Relaxed structures from a DFT study of Bi on Mo's site in MoSe2 (P63/mmc)

They can include metastable forms and reference structures, such as a clean host or a free molecule. Learned potentials proposed many of the starting structures, and made any amorphous part.

A periodic cell (BiMo17Se36, charge +1, atomic moments summing to 1.7 μB), relaxed in r2SCAN+rVV10:
54
Lattice="9.916 0 0 4.958 8.5875 0 0 0 13.0926" pbc="T T T"
Se 1.836 0.815 1.545
Se 9.891 4.054 1.543
Se 4.968 0.941 1.554
Se 8.101 0.857 1.557
Se 3.279 3.803 1.636
Se 6.62 3.817 1.631
Se 4.96 6.683 1.63
Se 8.299 6.706 1.55
Se 11.557 6.704 1.554
Mo 3.413 1.853 3.271
Mo 6.507 1.871 3.27
Bi 9.965 1.946 3.268
Mo 4.95 4.765 3.27
Mo 8.237 4.899 3.269
Mo 11.574 4.897 3.269
Mo 6.701 7.546 3.271
Mo 9.929 7.646 3.27
Mo 13.14 7.561 3.27
Se 3.278 3.804 4.904
Se 6.62 3.817 4.909
Se 4.96 6.683 4.911
Se 1.836 0.815 4.995
Se 4.969 0.939 4.987
Se 8.102 0.857 4.982
Se 9.891 4.052 4.995
Se 8.301 6.703 4.989
Se 11.557 6.702 4.985
Se 3.305 1.906 8.161
Se 6.61 1.906 8.16
Se 9.916 1.906 8.156
Se 4.955 4.768 8.159
Se 8.261 4.769 8.161
Se 11.568 4.769 8.159
Se 6.608 7.631 8.164
Se 9.916 7.634 8.163
Se 13.221 7.633 8.16
Mo 1.655 0.957 9.817
Mo 4.961 0.959 9.816
Mo 8.267 0.958 9.816
Mo 3.307 3.819 9.816
Mo 6.612 3.819 9.816
Mo 9.919 3.82 9.815
Mo 4.959 6.68 9.816
Mo 8.265 6.682 9.816
Mo 11.573 6.682 9.816
Se 3.304 1.908 11.473
Se 6.61 1.908 11.472
Se 9.914 1.909 11.476
Se 4.954 4.769 11.473
Se 8.26 4.77 11.468
Se 11.567 4.772 11.47
Se 6.607 7.632 11.47
Se 9.916 7.634 11.469
Se 13.219 7.633 11.472

A periodic cell (BiMo17Se36, charge -1), relaxed in r2SCAN+rVV10:
54
Lattice="9.916 0 0 4.958 8.5875 0 0 0 13.0926" pbc="T T T"
Se 1.856 0.782 1.496
Se 9.874 4.084 1.504
Se 8.15 0.888 1.615
Se 4.96 0.953 1.567
Se 3.283 3.807 1.627
Se 6.628 3.822 1.642
Se 4.968 6.682 1.642
Se 8.305 6.708 1.583
Se 11.567 6.691 1.575
Mo 3.384 1.875 3.272
Mo 6.524 1.872 3.272
Bi 10.13 2.03 3.273
Mo 4.948 4.758 3.273
Mo 8.261 4.889 3.274
Mo 11.576 4.856 3.273
Mo 6.704 7.566 3.271
Mo 9.93 7.647 3.273
Mo 13.156 7.579 3.273
Se 8.151 0.887 4.931
Se 3.283 3.806 4.918
Se 6.628 3.821 4.903
Se 4.969 6.681 4.905
Se 1.86 0.781 5.047
Se 4.961 0.952 4.978
Se 9.874 4.081 5.045
Se 8.305 6.708 4.963
Se 11.568 6.691 4.972
Se 3.317 1.915 8.162
Se 6.62 1.911 8.159
Se 9.926 1.914 8.157
Se 4.967 4.776 8.156
Se 8.269 4.776 8.162
Se 11.579 4.777 8.161
Se 6.617 7.635 8.163
Se 9.925 7.641 8.161
Se 13.23 7.641 8.157
Mo 1.665 0.962 9.819
Mo 4.971 0.964 9.819
Mo 8.276 0.963 9.819
Mo 3.319 3.826 9.819
Mo 6.62 3.823 9.819
Mo 9.928 3.827 9.819
Mo 4.967 6.686 9.819
Mo 8.274 6.687 9.819
Mo 11.583 6.688 9.818
Se 3.315 1.914 11.476
Se 6.621 1.911 11.48
Se 9.925 1.915 11.48
Se 4.967 4.775 11.481
Se 8.267 4.776 11.474
Se 11.581 4.778 11.475
Se 6.617 7.636 11.475
Se 9.927 7.638 11.477
Se 13.229 7.64 11.479

A periodic cell (BiMo17Se36, charge -1, atomic moments summing to 1.6 μB), relaxed in r2SCAN+rVV10:
54
Lattice="9.916 0 0 4.958 8.5875 0 0 0 13.0926" pbc="T T T"
Se 1.841 0.807 1.488
Se 8.091 0.855 1.535
Se 9.885 4.056 1.497
Se 4.949 0.947 1.569
Se 3.292 3.813 1.622
Se 6.627 3.817 1.637
Se 4.963 6.695 1.641
Se 8.294 6.701 1.59
Se 11.554 6.683 1.569
Mo 3.375 1.892 3.27
Mo 6.504 1.873 3.269
Bi 10.019 1.967 3.271
Mo 4.951 4.766 3.27
Mo 11.586 4.845 3.27
Mo 8.271 4.869 3.27
Mo 6.698 7.59 3.27
Mo 9.93 7.644 3.27
Mo 13.133 7.561 3.271
Se 3.292 3.813 4.919
Se 6.628 3.816 4.901
Se 4.963 6.694 4.902
Se 4.95 0.946 4.971
Se 8.091 0.855 5.005
Se 9.885 4.053 5.044
Se 8.295 6.699 4.95
Se 11.554 6.682 4.972
Se 1.845 0.805 5.051
Se 3.305 1.909 8.161
Se 6.608 1.907 8.158
Se 9.914 1.907 8.155
Se 4.957 4.771 8.152
Se 8.259 4.77 8.159
Se 11.568 4.769 8.159
Se 6.606 7.629 8.16
Se 9.913 7.634 8.158
Se 13.22 7.633 8.156
Mo 1.654 0.956 9.815
Mo 4.96 0.957 9.817
Mo 8.265 0.956 9.816
Mo 3.31 3.821 9.816
Mo 6.609 3.819 9.815
Mo 9.917 3.819 9.816
Mo 4.958 6.678 9.816
Mo 8.263 6.681 9.816
Mo 11.571 6.681 9.814
Se 3.303 1.909 11.473
Se 6.61 1.907 11.475
Se 9.914 1.907 11.477
Se 4.958 4.769 11.479
Se 8.257 4.769 11.471
Se 11.57 4.77 11.47
Se 6.607 7.63 11.472
Se 9.915 7.63 11.473
Se 13.219 7.632 11.473

A periodic cell (BiMo17Se36, charge -3), relaxed in r2SCAN+rVV10:
54
Lattice="9.916 0 0 4.958 8.5875 0 0 0 13.0926" pbc="T T T"
Se 8.063 0.837 1.443
Se 1.834 0.842 1.485
Se 9.913 4.035 1.492
Se 4.968 0.946 1.556
Se 3.279 3.802 1.625
Se 6.621 3.817 1.626
Se 4.963 6.683 1.633
Se 8.281 6.694 1.592
Se 11.568 6.701 1.568
Mo 3.394 1.864 3.262
Mo 6.525 1.883 3.259
Bi 9.891 1.89 3.267
Mo 4.944 4.757 3.263
Mo 8.265 4.847 3.261
Mo 11.57 4.864 3.262
Mo 6.672 7.592 3.264
Mo 9.929 7.646 3.261
Mo 13.163 7.574 3.267
Se 3.278 3.802 4.9
Se 6.624 3.815 4.893
Se 4.963 6.679 4.9
Se 8.283 6.692 4.932
Se 1.843 0.839 5.043
Se 4.974 0.944 4.965
Se 9.912 4.032 5.036
Se 11.565 6.695 4.958
Se 8.061 0.834 5.084
Se 3.308 1.908 8.14
Se 6.612 1.907 8.14
Se 9.917 1.911 8.136
Se 4.959 4.772 8.128
Se 8.261 4.77 8.141
Se 11.57 4.77 8.139
Se 6.606 7.627 8.139
Se 9.916 7.636 8.138
Se 13.225 7.635 8.135
Mo 1.657 0.954 9.798
Mo 4.962 0.959 9.804
Mo 8.269 0.957 9.8
Mo 3.314 3.821 9.801
Mo 6.607 3.819 9.8
Mo 9.918 3.822 9.803
Mo 4.959 6.675 9.802
Mo 8.265 6.682 9.801
Mo 11.574 6.682 9.798
Se 3.305 1.908 11.463
Se 6.615 1.908 11.466
Se 9.919 1.908 11.465
Se 4.961 4.769 11.473
Se 8.256 4.77 11.461
Se 11.573 4.773 11.46
Se 6.609 7.631 11.461
Se 9.919 7.631 11.464
Se 13.222 7.633 11.461

A periodic cell (BiMo17Se36, charge -2, atomic moments summing to 0.8 μB), relaxed in r2SCAN+rVV10:
54
Lattice="9.916 0 0 4.958 8.5875 0 0 0 13.0926" pbc="T T T"
Se 1.859 0.811 1.476
Se 9.9 4.072 1.484
Se 8.114 0.867 1.55
Se 4.965 0.954 1.57
Se 3.288 3.808 1.632
Se 6.631 3.822 1.639
Se 4.97 6.688 1.642
Se 8.3 6.705 1.592
Se 11.571 6.695 1.578
Mo 3.386 1.874 3.272
Mo 6.528 1.883 3.271
Bi 10.05 1.985 3.272
Mo 4.952 4.763 3.273
Mo 8.27 4.873 3.273
Mo 11.575 4.857 3.273
Mo 6.697 7.582 3.273
Mo 13.164 7.577 3.275
Mo 9.936 7.651 3.273
Se 3.288 3.809 4.913
Se 6.632 3.821 4.904
Se 4.971 6.686 4.907
Se 8.115 0.866 4.995
Se 4.967 0.952 4.974
Se 8.301 6.703 4.954
Se 11.57 6.692 4.968
Se 1.863 0.81 5.067
Se 9.899 4.067 5.063
Se 3.318 1.916 8.161
Se 6.621 1.913 8.159
Se 9.927 1.916 8.156
Se 4.969 4.778 8.152
Se 8.271 4.777 8.161
Se 11.58 4.777 8.159
Se 6.617 7.635 8.161
Se 9.925 7.642 8.158
Se 13.233 7.641 8.156
Mo 1.667 0.962 9.818
Mo 4.972 0.965 9.821
Mo 8.278 0.964 9.819
Mo 3.322 3.827 9.819
Mo 6.62 3.825 9.818
Mo 9.929 3.828 9.82
Mo 4.969 6.684 9.819
Mo 8.275 6.688 9.819
Mo 11.584 6.688 9.816
Se 3.316 1.915 11.478
Se 6.623 1.913 11.481
Se 9.928 1.915 11.481
Se 4.97 4.776 11.485
Se 8.268 4.777 11.476
Se 11.583 4.779 11.476
Se 6.619 7.637 11.477
Se 9.928 7.637 11.479
Se 13.231 7.64 11.478

A periodic cell (BiMo17Se36, atomic moments summing to 0.9 μB), relaxed in r2SCAN+rVV10:
54
Lattice="9.916 0 0 4.958 8.5875 0 0 0 13.0926" pbc="T T T"
Se 1.838 0.786 1.507
Se 9.863 4.055 1.528
Se 4.938 0.945 1.569
Se 8.108 0.87 1.593
Se 3.285 3.812 1.62
Se 6.614 3.817 1.638
Se 4.954 6.694 1.642
Se 8.294 6.699 1.579
Se 11.545 6.678 1.56
Mo 3.367 1.893 3.271
Mo 6.493 1.866 3.272
Bi 10.068 1.985 3.268
Mo 4.944 4.765 3.272
Mo 8.253 4.88 3.272
Mo 11.581 4.851 3.272
Mo 6.705 7.573 3.272
Mo 9.922 7.634 3.271
Mo 13.115 7.558 3.272
Se 8.11 0.871 4.948
Se 3.284 3.811 4.923
Se 6.614 3.816 4.906
Se 4.955 6.694 4.903
Se 1.839 0.785 5.032
Se 4.938 0.944 4.974
Se 9.863 4.05 5.016
Se 8.295 6.698 4.965
Se 11.545 6.678 4.983
Se 3.304 1.909 8.161
Se 6.608 1.905 8.157
Se 9.913 1.906 8.155
Se 4.956 4.77 8.155
Se 8.259 4.769 8.159
Se 11.567 4.769 8.16
Se 6.606 7.63 8.162
Se 9.913 7.634 8.16
Se 13.218 7.633 8.158
Mo 1.653 0.956 9.816
Mo 4.959 0.958 9.816
Mo 8.264 0.956 9.816
Mo 3.308 3.82 9.816
Mo 6.61 3.818 9.815
Mo 9.916 3.819 9.815
Mo 4.957 6.68 9.816
Mo 8.263 6.681 9.816
Mo 11.57 6.682 9.815
Se 3.303 1.909 11.472
Se 6.608 1.907 11.474
Se 9.912 1.908 11.476
Se 4.956 4.77 11.475
Se 8.257 4.77 11.47
Se 11.567 4.77 11.47
Se 6.606 7.63 11.471
Se 9.914 7.632 11.472
Se 13.217 7.633 11.474

A periodic cell (BiMo17Se36, atomic moments summing to 2.5 μB), relaxed in r2SCAN+rVV10:
54
Lattice="9.916 0 0 4.958 8.5875 0 0 0 13.0926" pbc="T T T"
Se 1.842 0.828 1.52
Se 8.08 0.847 1.513
Se 9.903 4.05 1.522
Se 4.968 0.941 1.561
Se 3.283 3.807 1.635
Se 6.623 3.817 1.632
Se 4.961 6.688 1.632
Se 8.293 6.701 1.562
Se 11.558 6.704 1.563
Mo 3.406 1.86 3.27
Mo 6.513 1.875 3.269
Bi 9.938 1.926 3.271
Mo 4.953 4.767 3.27
Mo 8.245 4.884 3.27
Mo 11.575 4.886 3.27
Mo 6.695 7.56 3.27
Mo 9.929 7.646 3.27
Mo 13.145 7.565 3.271
Se 3.282 3.807 4.905
Se 6.624 3.816 4.907
Se 4.962 6.687 4.909
Se 1.845 0.827 5.021
Se 8.079 0.847 5.027
Se 4.97 0.939 4.979
Se 9.904 4.048 5.019
Se 8.294 6.699 4.977
Se 11.557 6.701 4.977
Se 3.306 1.909 8.161
Se 6.61 1.909 8.161
Se 9.916 1.908 8.156
Se 4.956 4.77 8.155
Se 8.26 4.77 8.161
Se 11.569 4.77 8.159
Se 6.607 7.63 8.162
Se 9.915 7.635 8.161
Se 13.223 7.633 8.159
Mo 1.655 0.957 9.816
Mo 4.961 0.958 9.817
Mo 8.268 0.958 9.816
Mo 3.31 3.821 9.816
Mo 6.61 3.821 9.815
Mo 9.919 3.82 9.815
Mo 4.96 6.678 9.816
Mo 8.265 6.682 9.816
Mo 11.573 6.683 9.815
Se 3.305 1.909 11.472
Se 6.611 1.909 11.472
Se 9.916 1.908 11.476
Se 4.956 4.769 11.477
Se 8.259 4.769 11.469
Se 11.57 4.771 11.47
Se 6.608 7.631 11.471
Se 9.916 7.632 11.47
Se 13.221 7.632 11.471

A periodic cell (BiMo37Se76, charge +1, atomic moments summing to 1.8 μB), relaxed in r2SCAN+rVV10:
114
Lattice="-11.5687 -8.5875 0 -13.2214 5.725 0 -6.6107 0 -13.0926" pbc="T T T"
Se -16.301 -7.78 -11.525
Se -24.762 -4.787 -11.485
Se -21.469 -4.787 -11.454
Se -14.907 -4.794 -11.454
Se -18.191 -4.493 -11.528
Se -26.35 -1.954 -11.506
Se -10.015 -1.987 -11.505
Se -23.115 -1.916 -11.487
Se -13.26 -1.94 -11.486
Se -19.862 -1.8 -11.505
Se -16.522 -1.81 -11.506
Se -8.509 0.807 -11.524
Se -24.822 0.919 -11.488
Se -14.882 0.949 -11.495
Se -11.673 0.91 -11.507
Se -21.512 0.98 -11.488
Se -18.199 0.987 -11.485
Se -16.454 3.746 -11.506
Se -19.847 3.837 -11.453
Bi -18.186 -6.676 -9.821
Mo -14.729 -6.749 -9.819
Mo -26.405 -3.848 -9.819
Mo -23.126 -3.82 -9.82
Mo -13.242 -3.842 -9.819
Mo -19.866 -3.652 -9.82
Mo -16.512 -3.659 -9.819
Mo -8.408 -1.065 -9.82
Mo -24.76 -0.981 -9.82
Mo -11.627 -0.987 -9.819
Mo -21.499 -0.911 -9.82
Mo -18.191 -0.904 -9.819
Mo -14.881 -0.933 -9.819
Mo -10.077 1.842 -9.82
Mo -23.191 1.875 -9.819
Mo -19.856 1.92 -9.819
Mo -16.514 1.887 -9.819
Mo -13.254 1.892 -9.819
Mo -18.062 4.662 -9.819
Se -21.469 -4.788 -8.186
Se -14.907 -4.794 -8.185
Se -11.6 -4.806 -8.15
Se -23.115 -1.916 -8.152
Se -13.26 -1.94 -8.153
Se -21.512 0.979 -8.151
Se -18.199 0.987 -8.154
Se -19.847 3.837 -8.185
Se -13.193 3.801 -8.154
Se -16.301 -7.78 -8.115
Se -18.192 -4.494 -8.111
Se -26.35 -1.954 -8.133
Se -10.015 -1.987 -8.134
Se -19.862 -1.8 -8.134
Se -16.522 -1.81 -8.133
Se -8.508 0.807 -8.116
Se -14.882 0.949 -8.144
Se -11.673 0.91 -8.132
Se -16.454 3.746 -8.133
Se -18.177 -6.678 -4.946
Se -14.865 -6.679 -4.931
Se -11.566 -6.678 -4.919
Se -23.137 -3.812 -4.928
Se -19.834 -3.811 -4.936
Se -16.521 -3.813 -4.936
Se -13.218 -3.818 -4.928
Se -9.918 -3.819 -4.927
Se -21.487 -0.953 -4.926
Se -18.178 -0.952 -4.932
Se -14.871 -0.952 -4.931
Se -11.569 -0.954 -4.931
Se -8.265 -0.959 -4.937
Se -4.955 -0.958 -4.935
Se -19.833 1.908 -4.933
Se -16.526 1.908 -4.931
Se -13.222 1.912 -4.93
Se -9.92 1.911 -4.936
Se -14.871 4.773 -4.926
Mo -13.22 -7.633 -3.264
Mo -21.483 -4.77 -3.275
Mo -18.177 -4.769 -3.283
Mo -14.873 -4.77 -3.273
Mo -11.568 -4.77 -3.263
Mo -8.262 -4.769 -3.269
Mo -23.135 -1.908 -3.263
Mo -19.83 -1.907 -3.273
Mo -16.525 -1.907 -3.274
Mo -13.221 -1.907 -3.272
Mo -9.916 -1.907 -3.273
Mo -6.61 -1.909 -3.276
Mo -18.179 0.955 -3.273
Mo -14.873 0.956 -3.272
Mo -11.569 0.955 -3.274
Mo -8.263 0.955 -3.284
Mo -4.957 0.954 -3.282
Mo -16.526 3.816 -3.272
Mo -13.22 3.818 -3.269
Se -14.88 -6.679 -1.615
Se -11.567 -6.679 -1.6
Se -23.132 -3.821 -1.61
Se -19.827 -3.818 -1.619
Se -16.528 -3.817 -1.618
Se -13.225 -3.813 -1.611
Se -9.912 -3.811 -1.61
Se -6.609 -3.814 -1.613
Se -21.478 -0.952 -1.61
Se -18.177 -0.953 -1.615
Se -14.874 -0.953 -1.614
Se -11.567 -0.952 -1.615
Se -4.959 -0.952 -1.619
Se -8.261 -0.95 -1.62
Se -16.527 1.908 -1.614
Se -13.22 1.909 -1.612
Se -9.912 1.907 -1.62
Se -6.611 1.91 -1.627
Se -14.875 4.767 -1.61

A periodic cell (BiMo37Se76, charge -1), relaxed in r2SCAN+rVV10:
114
Lattice="-11.5687 -8.5875 0 -13.2214 5.725 0 -6.6107 0 -13.0926" pbc="T T T"
Se -24.749 -4.786 -11.483
Se -21.457 -4.784 -11.453
Se -14.898 -4.789 -11.456
Se -18.19 -4.493 -11.526
Se -29.508 -2.053 -11.529
Se -10.005 -1.976 -11.498
Se -26.345 -1.947 -11.497
Se -23.1 -1.913 -11.484
Se -13.257 -1.938 -11.483
Se -19.852 -1.795 -11.497
Se -16.518 -1.815 -11.497
Se -8.495 0.821 -11.514
Se -24.815 0.921 -11.484
Se -11.663 0.913 -11.499
Se -21.504 0.993 -11.484
Se -18.188 0.997 -11.483
Se -14.876 0.951 -11.498
Se -19.837 3.848 -11.452
Se -16.445 3.755 -11.498
Bi -18.15 -6.667 -9.821
Mo -14.731 -6.729 -9.819
Mo -26.387 -3.847 -9.82
Mo -23.11 -3.82 -9.82
Mo -13.24 -3.842 -9.819
Mo -19.86 -3.658 -9.82
Mo -16.499 -3.676 -9.819
Mo -8.387 -1.051 -9.82
Mo -24.744 -0.983 -9.82
Mo -11.624 -0.988 -9.82
Mo -21.486 -0.896 -9.82
Mo -18.185 -0.891 -9.82
Mo -14.876 -0.924 -9.819
Mo -23.189 1.884 -9.82
Mo -19.845 1.936 -9.82
Mo -16.498 1.89 -9.819
Mo -13.252 1.891 -9.819
Mo -10.059 1.854 -9.82
Mo -18.063 4.672 -9.819
Se -21.457 -4.785 -8.187
Se -14.898 -4.789 -8.183
Se -11.593 -4.804 -8.155
Se -23.1 -1.912 -8.155
Se -13.257 -1.938 -8.156
Se -21.504 0.993 -8.155
Se -18.189 0.997 -8.156
Se -19.837 3.848 -8.187
Se -13.18 3.801 -8.156
Se -16.288 -7.777 -8.111
Se -18.191 -4.494 -8.114
Se -10.004 -1.976 -8.141
Se -26.345 -1.947 -8.143
Se -19.853 -1.796 -8.142
Se -16.518 -1.815 -8.142
Se -8.494 0.821 -8.126
Se -11.663 0.913 -8.141
Se -14.876 0.952 -8.141
Se -16.445 3.755 -8.141
Se -18.175 -6.677 -4.949
Se -14.863 -6.678 -4.932
Se -11.564 -6.677 -4.918
Se -23.137 -3.811 -4.929
Se -19.834 -3.81 -4.939
Se -16.519 -3.813 -4.938
Se -13.215 -3.818 -4.928
Se -9.918 -3.819 -4.926
Se -21.487 -0.952 -4.927
Se -18.178 -0.952 -4.935
Se -14.869 -0.952 -4.932
Se -11.568 -0.954 -4.934
Se -8.264 -0.959 -4.94
Se -4.953 -0.958 -4.938
Se -19.832 1.908 -4.935
Se -16.525 1.909 -4.932
Se -13.221 1.913 -4.931
Se -9.92 1.911 -4.94
Se -14.87 4.775 -4.928
Mo -13.219 -7.633 -3.262
Mo -21.482 -4.77 -3.276
Mo -18.177 -4.768 -3.284
Mo -14.872 -4.769 -3.272
Mo -11.567 -4.769 -3.26
Mo -8.261 -4.769 -3.269
Mo -23.134 -1.908 -3.26
Mo -19.829 -1.907 -3.273
Mo -16.524 -1.907 -3.275
Mo -13.219 -1.907 -3.271
Mo -9.914 -1.907 -3.273
Mo -6.609 -1.908 -3.277
Mo -18.178 0.955 -3.274
Mo -14.872 0.956 -3.272
Mo -11.568 0.956 -3.275
Mo -8.262 0.955 -3.287
Mo -4.955 0.955 -3.282
Mo -16.525 3.817 -3.272
Mo -13.219 3.818 -3.269
Se -14.88 -6.678 -1.611
Se -11.566 -6.679 -1.596
Se -23.131 -3.822 -1.608
Se -19.826 -3.818 -1.617
Se -16.528 -3.817 -1.616
Se -13.225 -3.812 -1.607
Se -9.91 -3.81 -1.606
Se -6.607 -3.813 -1.612
Se -21.475 -0.952 -1.607
Se -18.175 -0.953 -1.614
Se -14.874 -0.952 -1.613
Se -11.565 -0.951 -1.612
Se -4.958 -0.95 -1.617
Se -8.259 -0.948 -1.62
Se -16.526 1.909 -1.613
Se -13.219 1.909 -1.61
Se -9.91 1.907 -1.62
Se -6.61 1.911 -1.627
Se -14.874 4.768 -1.607

A periodic cell (BiMo37Se76, charge -3), relaxed in r2SCAN+rVV10:
114
Lattice="-11.5687 -8.5875 0 -13.2214 5.725 0 -6.6107 0 -13.0926" pbc="T T T"
Se -16.302 -7.759 -11.585
Se -18.18 -4.509 -11.586
Se -8.495 0.818 -11.597
Se -24.75 -4.784 -11.48
Se -9.982 -1.955 -11.488
Se -26.37 -1.941 -11.489
Se -23.104 -1.912 -11.475
Se -13.255 -1.932 -11.481
Se -19.839 -1.828 -11.489
Se -16.523 -1.837 -11.49
Se -24.812 0.93 -11.476
Se -11.634 0.92 -11.489
Se -21.498 0.985 -11.476
Se -18.187 0.994 -11.479
Se -14.874 0.957 -11.487
Se -16.465 3.78 -11.49
Se -21.452 -4.785 -11.45
Se -14.903 -4.791 -11.448
Se -19.834 3.852 -11.449
Bi -18.199 -6.688 -9.815
Mo -14.755 -6.721 -9.815
Mo -26.393 -3.843 -9.816
Mo -23.111 -3.823 -9.817
Mo -13.238 -3.833 -9.815
Mo -19.856 -3.695 -9.816
Mo -16.502 -3.694 -9.815
Mo -24.756 -0.979 -9.816
Mo -11.617 -0.984 -9.816
Mo -8.362 -1.039 -9.816
Mo -21.479 -0.909 -9.816
Mo -18.178 -0.898 -9.816
Mo -14.88 -0.927 -9.816
Mo -23.181 1.892 -9.816
Mo -19.84 1.935 -9.816
Mo -16.505 1.902 -9.817
Mo -13.24 1.893 -9.816
Mo -10.033 1.869 -9.816
Mo -18.086 4.692 -9.816
Se -21.453 -4.784 -8.183
Se -14.902 -4.79 -8.182
Se -11.59 -4.795 -8.154
Se -23.104 -1.912 -8.157
Se -13.255 -1.931 -8.151
Se -21.498 0.985 -8.156
Se -18.187 0.995 -8.154
Se -13.181 3.804 -8.152
Se -19.834 3.852 -8.184
Se -9.982 -1.954 -8.144
Se -26.369 -1.942 -8.143
Se -19.838 -1.828 -8.144
Se -16.523 -1.836 -8.141
Se -11.633 0.921 -8.143
Se -14.874 0.957 -8.146
Se -16.465 3.78 -8.142
Se -16.302 -7.76 -8.046
Se -18.18 -4.509 -8.046
Se -8.496 0.818 -8.033
Se -18.178 -6.678 -4.944
Se -14.87 -6.678 -4.933
Se -11.567 -6.679 -4.925
Se -23.138 -3.813 -4.933
Se -19.838 -3.815 -4.933
Se -16.524 -3.815 -4.937
Se -13.219 -3.817 -4.932
Se -9.917 -3.819 -4.93
Se -21.486 -0.955 -4.93
Se -18.18 -0.953 -4.932
Se -14.872 -0.954 -4.931
Se -11.568 -0.957 -4.935
Se -8.261 -0.959 -4.935
Se -4.957 -0.956 -4.935
Se -19.832 1.908 -4.934
Se -16.527 1.909 -4.931
Se -13.222 1.91 -4.934
Se -9.916 1.913 -4.936
Se -14.874 4.774 -4.932
Mo -13.221 -7.632 -3.265
Mo -21.488 -4.769 -3.267
Mo -18.178 -4.768 -3.279
Mo -14.875 -4.768 -3.272
Mo -11.568 -4.77 -3.264
Mo -8.261 -4.771 -3.272
Mo -23.136 -1.908 -3.264
Mo -19.833 -1.908 -3.27
Mo -16.526 -1.91 -3.273
Mo -13.219 -1.909 -3.269
Mo -9.914 -1.908 -3.272
Mo -6.608 -1.909 -3.269
Mo -18.18 0.956 -3.27
Mo -14.873 0.957 -3.271
Mo -11.568 0.954 -3.276
Mo -8.262 0.953 -3.28
Mo -4.957 0.955 -3.277
Mo -16.526 3.818 -3.271
Mo -13.22 3.816 -3.273
Se -14.878 -6.676 -1.61
Se -11.568 -6.679 -1.599
Se -23.14 -3.819 -1.605
Se -19.83 -3.818 -1.61
Se -16.528 -3.817 -1.609
Se -13.224 -3.816 -1.607
Se -9.912 -3.815 -1.608
Se -6.611 -3.817 -1.607
Se -21.482 -0.952 -1.606
Se -18.177 -0.954 -1.611
Se -14.874 -0.953 -1.612
Se -11.567 -0.952 -1.61
Se -8.261 -0.952 -1.613
Se -4.956 -0.951 -1.609
Se -16.525 1.909 -1.61
Se -13.218 1.907 -1.609
Se -9.915 1.905 -1.615
Se -6.612 1.91 -1.619
Se -14.873 4.768 -1.608

A periodic cell (BiMo37Se76, charge -2, atomic moments summing to 0.7 μB), relaxed in r2SCAN+rVV10:
114
Lattice="-11.5687 -8.5875 0 -13.2214 5.725 0 -6.6107 0 -13.0926" pbc="T T T"
Se -18.198 -4.488 -11.573
Se -29.507 -2.063 -11.577
Se -24.749 -4.79 -11.484
Se -21.456 -4.787 -11.451
Se -14.901 -4.791 -11.456
Se -9.994 -1.965 -11.496
Se -26.361 -1.945 -11.492
Se -23.105 -1.913 -11.483
Se -13.256 -1.938 -11.482
Se -19.849 -1.806 -11.495
Se -16.524 -1.831 -11.493
Se -8.473 0.833 -11.529
Se -24.815 0.924 -11.483
Se -14.875 0.949 -11.495
Se -11.648 0.914 -11.497
Se -21.503 0.991 -11.483
Se -18.187 0.997 -11.484
Se -19.837 3.85 -11.451
Se -16.451 3.762 -11.495
Mo -14.747 -6.723 -9.819
Bi -18.096 -6.638 -9.82
Mo -26.388 -3.848 -9.819
Mo -23.113 -3.822 -9.819
Mo -13.24 -3.841 -9.819
Mo -19.861 -3.667 -9.82
Mo -16.502 -3.693 -9.819
Mo -24.751 -0.981 -9.819
Mo -11.62 -0.988 -9.819
Mo -8.375 -1.042 -9.819
Mo -21.488 -0.9 -9.819
Mo -18.185 -0.893 -9.819
Mo -14.879 -0.931 -9.819
Mo -23.187 1.888 -9.819
Mo -19.844 1.933 -9.819
Mo -16.499 1.891 -9.819
Mo -13.247 1.887 -9.819
Mo -10.045 1.857 -9.82
Mo -18.07 4.675 -9.819
Se -21.456 -4.787 -8.189
Se -14.901 -4.792 -8.182
Se -11.593 -4.801 -8.156
Se -23.105 -1.913 -8.156
Se -13.256 -1.938 -8.156
Se -21.503 0.991 -8.156
Se -18.187 0.997 -8.155
Se -19.837 3.85 -8.188
Se -13.18 3.798 -8.155
Se -16.286 -7.788 -8.062
Se -18.198 -4.489 -8.066
Se -9.993 -1.965 -8.142
Se -26.36 -1.944 -8.146
Se -19.849 -1.806 -8.144
Se -16.524 -1.831 -8.146
Se -8.472 0.833 -8.11
Se -14.875 0.948 -8.144
Se -11.647 0.914 -8.142
Se -16.451 3.762 -8.144
Se -18.177 -6.678 -4.946
Se -14.867 -6.677 -4.932
Se -11.567 -6.678 -4.924
Se -23.137 -3.813 -4.932
Se -19.836 -3.813 -4.936
Se -16.521 -3.815 -4.936
Se -13.218 -3.818 -4.931
Se -9.918 -3.818 -4.93
Se -21.487 -0.954 -4.93
Se -18.179 -0.954 -4.935
Se -14.871 -0.954 -4.932
Se -11.568 -0.954 -4.935
Se -8.262 -0.957 -4.939
Se -4.956 -0.957 -4.936
Se -19.831 1.909 -4.937
Se -16.526 1.909 -4.933
Se -13.222 1.911 -4.933
Se -9.919 1.911 -4.938
Se -14.873 4.774 -4.931
Mo -13.22 -7.633 -3.265
Mo -21.485 -4.77 -3.273
Mo -18.179 -4.769 -3.281
Mo -14.873 -4.769 -3.271
Mo -11.568 -4.769 -3.264
Mo -8.261 -4.769 -3.273
Mo -23.136 -1.908 -3.264
Mo -19.831 -1.907 -3.273
Mo -16.525 -1.908 -3.274
Mo -13.22 -1.908 -3.271
Mo -9.915 -1.907 -3.274
Mo -6.609 -1.909 -3.274
Mo -18.179 0.955 -3.273
Mo -14.873 0.955 -3.272
Mo -11.569 0.955 -3.275
Mo -8.263 0.955 -3.283
Mo -4.956 0.955 -3.28
Mo -16.526 3.817 -3.272
Mo -13.221 3.817 -3.272
Se -14.878 -6.678 -1.61
Se -11.568 -6.679 -1.599
Se -23.136 -3.821 -1.609
Se -19.829 -3.817 -1.614
Se -16.529 -3.817 -1.613
Se -13.224 -3.814 -1.608
Se -9.91 -3.813 -1.61
Se -6.609 -3.815 -1.611
Se -21.479 -0.951 -1.61
Se -18.177 -0.954 -1.613
Se -14.874 -0.953 -1.613
Se -11.566 -0.952 -1.612
Se -8.261 -0.95 -1.617
Se -4.958 -0.952 -1.614
Se -16.527 1.908 -1.613
Se -13.22 1.909 -1.61
Se -9.913 1.906 -1.617
Se -6.611 1.91 -1.622
Se -14.874 4.769 -1.608
